Computed values

Within DD-r2SCANH with spin-orbit coupling, ordered Zr0.5Ti0.5O2 in P2/c is found to have a calculated band-gap energy of 5.1 eV. Experimentally, Zr0.5Ti0.5O2 (alloy, Pbcn) has a band gap of 3.65 eV (diffuse reflectance at room temperature).

Within HSE06 hybrid DFT, Sn3As4 in P-43m is found to have a calculated band-gap energy of 1.0 eV.